compound; symmetry; case; theory; remark; result; experiment
As7Cu20O40Ta; P1; -; r2SCAN+U; -; bulk elastic modulus 90 GPa; -
Zn4Cr3P8O28Te; P1; -; r2SCAN+U; -; E_form -2.20 eV/atom; -
Sc2In4O9; P-3c1; -; DD-r2SCANH with spin-orbit coupling; -; theoretical energy band gap 4.96 eV; -
O3Sc2; R-3c; cobalt interstitial (Co_i); the study of a defect (r2SCAN, against HSE06's band edges); -; "formation energy of the defect with the Fermi level at mid-gap, under growth conditions that favour it 2.09 eV; energy to form the interstitial from its elemental reservoir at a mid-gap Fermi level 2.09 eV"; -
Ag4Ga; I4/m; -; r2SCAN+rVV10; -; total magnetic moment per atom 0.00 μB/atom; -
Ca3SnSe4; Cmmm; -; r2SCAN; -; E_form -1.82 eV/atom; -
AsRh2Sn; Pmn21; -; r2SCAN; -; "D_calc 9.80 g/cm³; decomposition energy ΔE_d (compound minus competing phases) 48 meV/atom; cohesive energy 4.78 eV/atom; DOS at E_F 0.19 per eV per atom"; -
Ba2O3Pd; Immm; -; r2SCAN; -; "theoretical smallest direct gap 0.81 eV; bandgap calculated with spin–orbit coupling (SOC) 0.30 eV"; -
chalcopyrite MgSiAs2; I-42d; Si on Mg's site; r2SCAN, against HSE06's band edges; -; "E_C − E_D 0.46 eV; deepest defect level measured from the nearest band edge 0.71 eV"; -
(20-1) CuSi2Zr2 surface; C2/m; -; r2SCAN+rVV10; -; specific surface energy 2.26 J/m²; -
C4CoHgN4Se4; I-4; -; r2SCAN+rVV10; -; "G-modulus 6 GPa; Young modulus 16 GPa"; -
CdGa2In2P4Se; R3m; -; r2SCAN+rVV10; -; "G-modulus 33 GPa; Young modulus 87 GPa"; -
B1 LuN; -; -; r2SCAN; -; "G-modulus 155 GPa; Young modulus 364 GPa"; -
ordered MgPbAs1.5P0.5; C2; -; r2SCAN+rVV10; -; volume per atom 28.1 Å3/atom; -
(10-1) N5OZr6 surface; C2/m; -; r2SCAN; -; specific surface energy 1.53 J/m²; -
(211) chalcopyrite GaLiTe2 surface; -; -; r2SCAN; -; specific surface energy 0.42 J/m²; -
Ga5Sc3; Pnma; -; r2SCAN+rVV10; -; "G-modulus 40 GPa; Young modulus 103 GPa"; -
Hf3Al3C5; P63/mmc; dilute S solute; r2SCAN; -; "enthalpy of solution of S substituting for C -0.55 eV; ΔH_sol(S on C site) at saturation 1.67 eV; change in supercell volume on replacing one carbon atom with sulfur 10.0 Å³"; -
Ba2GeN; Pnma; -; r2SCAN; -; bulk elastic modulus 37 GPa; -
Cu2Mn3O8; C2/m; -; r2SCAN+U; -; volume per atom 10.1 Å3/atom; volume = 10.04 Å³/atom (diffraction)
A15 Mo3Pt; Pm-3n; -; r2SCAN+rVV10; -; E_form -0.10 eV/atom; -
ZrAuIn; F-43m; -; r2SCAN+rVV10; -; theoretical energy band gap 0.59 eV; -
ordered TiGe1.5Si0.5; C2221; chlorine interstitial (Cl_i); r2SCAN; with the framework broken; binding energy of a single interstitial Cl atom -4.02 eV; -
BaN2Si; Cmce; -; HSE06; -; theoretical smallest direct gap 4.30 eV; band gap = 4.1 eV (powder, diffuse reflectance)